Within PBEsol+D3(BJ), trigonal Te in P3121 (+2% biaxial strain in the (0001) plane) (remark: without LO-TO splitting) is found to have a maximum zone-center phonon frequency (no LO-TO splitting) of 126 cm⁻¹. Experiment gives unstrained Te (P3221) a highest zone-centre phonon of 141 cm⁻¹ (Raman at room temperature). Within PBE+D3(BJ), ordered ZrS1.5Se0.5 in P3m1, #156 (remark: doubtful) is found to have a cell length c of 11.60 Å. Within DFT-PBEsol, WPb2 in P6222, #180 ((0001) biaxial strain, ε = +1%) is found to have a unit cell dimension a of 5.514 Å, a cell length c of 7.492 Å, a mass density of 15.11 g/cm3, an average nearest-neighbor distance of 2.948 Å, a shortest Pb nearest-neighbour distance of 2.948 Å and a maximum distance from Pb to its first-shell neighbors of 3.789 Å. Within PBE+D3(BJ), ReSSe in R3m, #160 is found to have a formation energy per atom of -0.25 eV per atom. Within PBE+D3(BJ), InBNAs in Cm, #8 is found to have an average As-site bond length (2 nearest neighbors) of 1.987 Å. Within PET-OMat-S (machine-learned potential), PtNi2Cu4 in R3m, #160 is found to have a formation energy per atom of 0.00 eV per atom. ThPdSn in F-43m, #216 (lattice fixed to that of ThNiSn) was studied in DFT-PBEsol, where its lowest zone-center optical phonon frequency (negative if imaginary) equals 162.6 cm⁻¹. Within optB86b-vdW, SnGe2Si2 in Cm (remark: doubtful: it includes the strain energy of another functional's geometry) is found to have a formation energy per atom of 0.07 eV per atom. rocksalt PbSe was studied in GW (G0W0 from PBE), where its calculated VBM–CBM gap equals 0.44 eV. When PbSe (Fm-3m) is measured, the band gap is 0.27 eV (approximate). perovskite-type LaRh3B was studied in MACE-MPA-0 (machine-learned potential), where its lowest zone-center optical phonon frequency (negative if imaginary) equals 102.7 cm⁻¹. Within PBE+U, warwickite Fe2BO4 in Pnma, #62 is found to have a formation energy per atom of -2.08 eV per atom. Within DFT-PBE, Cr2OSe in P-4m2, #115 (magnetic ordering: ferromagnetic) is found to have a N(E) within ~0.4 eV of EF of 0.458 states/eV per atom, a spin polarisation in the vicinity of the Fermi level of 36.81 % and a largest atomic spin magnetic moment of 3.072 μB.